Calculated properties

Crystal	Space group	System	lab value	Functional	Remark	Calculated energy band gap [eV]
orthorhombic tridymite (SiO2)	C2221	-	SiO2 (phase not stated): band gap = 9.0 eV (indirect)	HSE06@PBE	-	7.5
Cs2NaBr3	P-3m1	-	-	DFT-PBEsol	-	4.0
(10$\bar{1}$0)-oriented NiCu$_{2}$Al$_{3}$ surface	P$\bar{3}$m1	7.1 Å slab	-	revPBE	-	0.0
LaC$_{2}$ (lanthanum dicarbide)	-	(110)-oriented film, ~14 Å thick	-	DFT-r2SCAN	-	0.0
(001)-oriented scheelite zirconium germanate surface	-	10.7 Å slab	-	DFT (LDA)	-	3.5
Mg2PCl	P-6m2	(11-20) surface, 6.7 Å film	-	HSE06@PBE	-	2.4
Nb$_{2}$S$_{5}$	Pmmn	two-dimensional structure, 1L nanosheet	-	vdW-DF2	-	0.8
(010)-oriented ordered Ga$_{0.2}$Al$_{0.8}$As surface	Cm	4.0 Å slab	-	HSE06@PBE	-	2.6
(010)-oriented ordered AlP$_{0.75}$As$_{0.25}$ surface	Cm	7.8 Å slab	-	PBE0@PBE	-	2.7
(100)-oriented tetragonal hafnia surface	-	16.2 Å slab	bulk HfO2 (phase not stated): band gap = 5.9 eV	HSE06@PBE	-	5.5
Cs2SnF6	P-3m1	-	-	DFT-PBEsol	-	5.6
SrCa2AsBr3	P4/mmm	-	-	GW (G0W0 from PBE)	-	2.7
(001)-oriented rutile molybdenum dioxide surface	P4$_{2}$/mnm	8.0 Å slab	-	revPBE	-	0.0
PtO2	P63mc	-	PtO2 (P-3m1): band gap = 1.3 eV (film, optical)	PBE0@PBE	-	3.6
ordered Hg$_{0.5}$Zn$_{0.5}$Te	P$\bar{4}$m2	-	-	DFT-PBE	doubtful: the gap is so narrow that the bands may be crossed or inverted	0.0
AlAs (aluminum arsenide)	-	-	band gap = 2.16 eV (cubic, indirect)	PBE+D4	-	1.5